Calculated properties

Calculations on rock-salt SiC (space group Fm-3m) (+1% biaxial strain in the (001) plane) with DFT-PBE yield a volume of 8.4 Å³/atom. Measurements on unstrained SiC (24-layer polytype, R3m) find a volume of 10.37 Å³/atom (diffraction).

Calculations on TmLa (space group P-6m2) with MACE-MPA-0 (machine-learned potential) yield a volume of 33.8 Å³/atom.